{"compound": "CaCu2SiAs", "space_group": "I4mm", "method": "PET-OMat-S (machine-learned potential)", "second-order elastic constant C44 [GPa]": 51.52, "νH": 0.267, "polycrystalline longitudinal sound velocity [km s⁻¹]": 5.248, "aggregate shear-wave velocity VS [km s⁻¹]": 2.960, "elastic-constant Debye temperature TD [K]": 381.3}
{"compound": "Ba2HgP2", "space_group": "I4/mmm", "method": "BLYP", "second-order elastic constant C44 [GPa]": -4.25}
{"compound": "Zn₄YCa", "space_group": "No. 216", "method": "HSE", "remark": "doubtful: it includes the strain energy of another functional's geometry", "E_f [eV per atom]": -0.29}
{"compound": "D022 VPt3", "space_group": "I4/mmm", "method": "HSE", "V/N [Å³ per atom]": 14.9, "expt.": "volume 14.58 Å³/atom (diffraction)"}
{"compound": "BeZn3SeTe3", "space_group": "Cm", "method": "PET-OMAD-S (machine-learned potential)", "minimum optical phonon frequency ω_min at the Γ point (imaginary modes negative) [1/cm]": 42.19}
{"compound": "RhCuGa2", "space_group": "I-4m2", "system": "on the lattice of CoCuGa2", "method": "SCAN", "electronic DOS in a window of about ±0.2 eV centered on the Fermi energy [states/eV per atom]": 0.216, "mean Fermi speed [10⁵ m/s]": 8.590}
{"compound": "InTi₂YC", "space_group": "No. 123", "method": "GGA-PBEsol", "minimum optical phonon frequency ω_min at the Γ point (imaginary modes negative) [1/cm]": 84.19}
{"compound": "AuZn", "space_group": "P213", "method": "GGA-PBEsol", "V/N [Å³ per atom]": 15.6, "expt.": "AuZn (Pm-3m): volume 16.23 Å³/atom (diffraction)"}
{"compound": "Ag₂KSb", "space_group": "No. 225", "method": "AM05", "electronic DOS in a window of about ±0.2 eV centered on the Fermi energy [states/eV per atom]": 0.155, "mean Fermi speed [10⁵ m/s]": 6.764, "G_Hill [GPa]": 9.74, "Young's modulus (Voigt–Reuss–Hill average) [GPa]": 27.26, "second-order elastic constant C11 [GPa]": 57.47, "second-order elastic constant C12 [GPa]": 38.99}
{"compound": "tetragonal SiS₂", "space_group": "No. 122", "method": "PET-OMAD-S (machine-learned potential)", "V/N [Å³ per atom]": 21.8, "expt.": "volume 21.34 Å³/atom (diffraction)"}
{"compound": "HgCd₂ZnSe₄", "space_group": "No. 25", "method": "rMS-RPBEl", "theoretical Eg [eV]": 0.41}
{"compound": "MoY₃O₆", "space_group": "No. 148", "method": "WC", "net spin moment [μ_B/atom]": 0.30}
{"compound": "Ba2Rh2Si", "space_group": "R-3m", "method": "GGA-PBEsol", "remark": "without LO-TO splitting", "highest optical phonon frequency at Γ [1/cm]": 324}
{"compound": "chalcopyrite TlAgSe₂", "method": "GGA-PBEsol", "remark": "without LO-TO splitting", "highest optical phonon frequency at Γ [1/cm]": 177}
{"compound": "W₂ScNaO₈", "space_group": "No. 82", "method": "r2SCAN0", "V/N [Å³ per atom]": 11.4}
{"compound": "Zn₇MgS₄O₄", "space_group": "No. 8", "method": "mTASK", "me* [m0]": 0.25}
{"compound": "HgCdMg₃SeTe₄", "space_group": "No. 8", "method": "HSE", "highest Γ-point phonon frequency of the simulation cell [1/cm]": 278.6, "energy of mixing ΔE_mix (reference states: Cd₄HgSeTe₄ and Mg₄HgSeTe₄, both in space group Imm2) [meV per atom]": -3.362}
{"compound": "SrP₄", "space_group": "No. 14", "method": "HLE16", "mean high-frequency relative permittivity": 6.335, "orientationally averaged refractive index in the long-wavelength limit": 2.517}
{"compound": "TaCrSiC3", "space_group": "P3m1", "method": "GGA-PBEsol", "aggregate shear-wave velocity VS [km s⁻¹]": 3.246, "elastic-constant Debye temperature TD [K]": 480.0}
{"compound": "CdZnPb2Bi4", "space_group": "I-4", "method": "LDA", "electronic DOS in a window of about ±0.2 eV centered on the Fermi energy [states/eV per atom]": 0.168, "G_Hill [GPa]": 13.59, "Young's modulus (Voigt–Reuss–Hill average) [GPa]": 36.64, "second-order elastic constant C11 [GPa]": 51.31, "second-order elastic constant C12 [GPa]": 34.62, "second-order elastic constant C13 [GPa]": 34.10}
{"compound": "AuGeTe₄", "space_group": "No. 12", "method": "rev-vdW-DF2", "remark": "without LO-TO splitting", "highest optical phonon frequency at Γ [1/cm]": 149}
{"compound": "Na2CdGeSe2S2", "space_group": "C2", "method": "GGA-PBEsol", "mean nearest-neighbour (NN) distance of selenium for a coordination number of 2 [angstrom]": 2.543, "mean nearest-neighbour (NN) distance of sulfur for a coordination number of 2 [angstrom]": 2.398}
{"compound": "MgO₂", "space_group": "No. 205", "system": "(001)-plane biaxial strain: -1%", "method": "r²SCAN", "strain-induced change in total energy [meV per atom]": 2.109, "mean biaxial stress (tension positive) [GPa]": -3.224}
{"compound": "antifluorite Sr₂Si", "system": "(001)-plane biaxial strain: +1.6%", "method": "HSE", "theoretical Eg [eV]": 0.76}
{"compound": "SnTiBa₂O₆", "space_group": "No. 225", "system": "under 6 GPa", "method": "WC", "theoretical smallest direct gap [eV]": 3.243}
{"compound": "Ti6AgSn", "space_group": "P-6m2", "method": "GGA-PBEsol", "V/N [Å³ per atom]": 16.9}
{"compound": "SnCs₂S₂O₈", "space_group": "No. 166", "method": "r²SCAN", "mh* (harmonic average over directions) [m0]": 2.002}
{"compound": "Al₂In₂As₃N", "space_group": "No. 38", "method": "r²SCAN", "V/N [Å³ per atom]": 21.8}
{"compound": "SrO2", "space_group": "Cmcm", "system": "-2% uniaxial strain along [100]", "method": "r²SCAN", "V/N [Å³ per atom]": 17.3, "expt.": "unstrained SrO2 (I4/mmm): volume 13.76 Å³/atom (diffraction)"}
{"compound": "MgCdZn2Se4", "space_group": "I-42m", "method": "GGA-PBEsol", "second-order elastic constant C13 [GPa]": 48.37, "second-order elastic constant C33 [GPa]": 77.04, "second-order elastic constant C44 [GPa]": 27.51, "νH": 0.339, "polycrystalline longitudinal sound velocity [km s⁻¹]": 4.125, "aggregate shear-wave velocity VS [km s⁻¹]": 2.035}
{"compound": "Be4Se3O", "space_group": "P-43m", "method": "GGA-PBEsol", "E_f [eV per atom]": -1.05}
{"compound": "ZnFe₆Ge", "space_group": "No. 123", "system": "(001)-plane biaxial strain: -0.8%", "method": "SevenNet-0 (machine-learned potential)", "strain-induced change in total energy [meV per atom]": 0.672, "mean biaxial stress (tension positive) [GPa]": -1.115}